DFT results

Compound; Symmetry; System; Method; Remark; Result; experiment
LaScO3; R-3c; P = 6 GPa; PET-MAD-S 1.6 (machine-learned potential); -; cell volume per atom 12.7 A^3/atom; LaScO3 (Pnma) at ambient pressure: volume = 13.31 Å³/atom (diffraction)
C; -; two-dimensional structure, uniaxial strain of +2% in the sheet plane, transverse to the shortest primitive vector; GFN1-xTB (tight binding); -; "strain energy 11.00 meV/atom; uniaxial stress (tension positive) 6.689 N/m"; -
PdNi; Pm-3m; -; r²SCAN; doubtful: it includes the strain energy of another functional's geometry; formation enthalpy 0.07 eV per atom; -
PbFe2ZrO6; R3; -; HSEsol; -; magnetic moment 0.00 Bohr magnetons per atom; -
ZnTeO4; F-43m; -; GGA-PBEsol; -; "wavenumber of the lowest-lying optical phonon at the Brillouin zone centre (negative if imaginary) -118.3 1/cm; ⟨ε_∞⟩ 2.847; directionally averaged long-wavelength refractive index 1.687; signed birefringence (n_ε − n_ω) 0.000"; -
MgHgSe2; R3m; -; r²SCAN; -; calculated E_g 0.64 eV; -
Ti2GeSi3; C2; [100], [010] shear strain component = +2.25%; LDA; -; "density of electronic states g(E) within roughly 0.2 eV on either side of the Fermi level 0.382 states/eV per atom; strain energy 2.620 meV/atom; σ_shear 2.661 GPa"; -
Mn4N; Pm-3m; -; r²SCAN; -; magnetic moment 2.18 Bohr magnetons per atom; saturation moment per atom = 0.228 μB (fcc)
InC; Fm-3m; -; GGA-PBEsol; -; "ρ_calc 7.819 g/cm³; ⟨d_NN⟩ 2.379 Å; a 4.758 Å; mean distance between the carbon site and the 6 closest atoms 2.379 Å"; -
PtS; P42/mmc; -; WC; -; wavenumber of the lowest-lying optical phonon at the Brillouin zone centre (negative if imaginary) 104.8 1/cm; -
NaLaTa2O6; P4/mmm; +2% biaxial strain parallel to (110), zero out-of-plane strain; PET-OMAD-S (machine-learned potential); -; "strain energy 11.35 meV/atom; avg. in-plane stress (+ = tension) 6.511 GPa"; -
Ag5CuSn6; P-3m1; (0001) biaxial strain, ε = -0.5%; LDA; -; lattice strain perpendicular to the (0001) planes 0.353 %; -
HgPNI2; Amm2; at 3 GPa; optB88-vdW; -; hole effective mass (harmonic mean over directions) 0.798 m_0; -
CuScPCl; R3m; in the unit cell of CuScAsCl; vdW-DF; doubtful; density of electronic states g(E) within roughly 0.2 eV on either side of the Fermi level 0.893 states/eV per atom; -
CdSn5S6; Pm; +1.5% biaxial strain parallel to (010), zero out-of-plane strain; r²SCAN; -; m_e* 0.33 m_0; -
Ti4MoAl3; Cm; -; r²SCAN; doubtful: the average over energy may be far from the value at the Fermi level itself, and can even change the other way; density of electronic states g(E) within roughly 0.2 eV on either side of the Fermi level 0.731 states/eV per atom; -